First-principles data

HISS predicts that Zn₈AlGa in C2/m, #12 (ε_biax = -1% in the (001) plane) has a cell volume per atom of 15.1 A^3/atom.

hybrid DFT (HSE06) predicts that HoBi₂O₄Cl in P4/mmm, #123 has a cell volume per atom of 16.7 A^3/atom. In the lab, it shows a volume of 16.46 Å³/atom (diffraction).

DFT-PBEsol predicts that Al₈PAs₄Sb₃ in R3m, #160 has a cell volume per atom of 24.9 A^3/atom.

GAM predicts that beta-cristobalite-type GeO2 in I-42d has a cell volume per atom of 16.7 A^3/atom. In experiments on GeO2 (P42/mnm), the volume is 9.22 Å³/atom (diffraction).

SevenNet-l3i5 (machine-learned potential) gives Hg₅Mg₂S₇ in R3̄m, #166 a cell volume per atom of 20.7 A^3/atom.

DFT (r2SCAN) gives V₄CrS₄ in I4/m, #87 a cell volume per atom of 13.8 A^3/atom.

DFT (r2SCAN) predicts that MgLa2FeSe6 in R-3 (remark: doubtful) has a cell volume per atom of 24.5 A^3/atom.

MACE-MPA-0 (machine-learned potential) predicts that Hg₂Mg₃Se₃Te₂ in Cm, #8 has a cell volume per atom of 31.3 A^3/atom.

DFT-PBEsol gives TaNb₂MoW₁₂ in Fmmm, #69 (at p = 12 GPa) a cell volume per atom of 15.4 A^3/atom.

rigid-ion Morse (force field) gives gahnite (zinc aluminate) (uniaxial strain ε = +0.5% along [110]) a cell volume per atom of 9.3 A^3/atom. In experiments on unstrained ZnAl2O4 (Fd-3m), the volume is 9.44 Å³/atom (diffraction).

r2SCAN+rVV10 predicts that SnZn₂SeS₂ in C2/m, #12 has a cell volume per atom of 21.7 A^3/atom.

SCAN+rVV10 predicts that B₄As₃P in P4̄3m, #215 has a cell volume per atom of 13.1 A^3/atom.

r2SCAN+D3(BJ) predicts that W₂NbS₂Se₂Te₂ in P3m1, #156 has a cell volume per atom of 21.9 A^3/atom.

PET-OMat-S (machine-learned potential) predicts that MgCd₃Te₄ in Amm2, #38 has a cell volume per atom of 35.9 A^3/atom.

DFT (r2SCAN) gives Ga4Al2P3As3 in Pm a cell volume per atom of 21.5 A^3/atom.

SCAN+rVV10 predicts that Ca4AsSe2Cl in I4/mmm has a cell volume per atom of 25.8 A^3/atom.

DFT (r2SCAN) predicts that PtNi in P213 has a cell volume per atom of 13.6 A^3/atom.

SevenNet-l3i5 (machine-learned potential) gives Fe3Pt2Co3 in P-4m2 a cell volume per atom of 12.4 A^3/atom.

DFT-PBEsol gives YNi₄Cd in F4̄3m, #216 a cell volume per atom of 13.8 A^3/atom.

DFT-PBEsol gives L12 TiCo₃ (uniaxial strain ε = +1.6% along [111]) a cell volume per atom of 11.3 A^3/atom. Measurements on unstrained TiCo3 (Pm-3m) find a volume of 11.38 Å³/atom (diffraction).

PET-OMat-S (machine-learned potential) predicts that MnRh in Pm3̄m, #221 has a cell volume per atom of 13.9 A^3/atom. Measurements on it find a volume of 14.20 Å³/atom (diffraction).

SevenNet-0+D3(BJ) (machine-learned potential) gives SrCaAg2O4 in P-1 a cell volume per atom of 14.3 A^3/atom.

HISS+SOC gives LaAu₂Li₂ in I4/mmm, #139 (ε_biax = +0.8% in the (001) plane) a cell volume per atom of 21.7 A^3/atom.

GAM predicts that Zn2Cd2S2SeTe in Ama2 has a cell volume per atom of 27.4 A^3/atom.

PET-OMat-S (machine-learned potential) predicts that Pb₆STe₅ in C2/m, #12 (ε_biax = -1% in the (010) plane) has a cell volume per atom of 33.6 A^3/atom.

MACE-MPA-0 (machine-learned potential) predicts that MnCu₂Ga in F4̄3m, #216 has a cell volume per atom of 13.3 A^3/atom.

GFN1-xTB (tight binding) predicts that SbB₄P₅ in R3m, #160 has a cell volume per atom of 13.5 A^3/atom.

rev-vdW-DF2 predicts that O (oxygen) in I4/mmm, #139 (at 4 GPa, starting from the Fmmm structure) (remark: doubtful: the cell's symmetry or starting geometry may have kept it from a lower structure) has a cell volume per atom of 9.7 A^3/atom.

hybrid DFT (HSE06) gives MnAl (manganese aluminum) in Pm3̄m, #221 (remark: doubtful) a cell volume per atom of 14.9 A^3/atom.

WC predicts that C15 ZrCr₂ in Fd3̄m, #227 has a cell volume per atom of 14.7 A^3/atom. Experimentally, it has a volume of 15.65 Å³/atom (diffraction).

DFT (r2SCAN) predicts that KAlSiO4 in I-4 (-1% biaxial strain in the (001) plane) has a cell volume per atom of 15.2 A^3/atom. Experimentally, unstrained KAlSiO4 (P63) has a volume of 14.32 Å³/atom (diffraction).

DFT (r2SCAN) predicts that AuTlI₄ in C2/m, #12 has a cell volume per atom of 41.9 A^3/atom.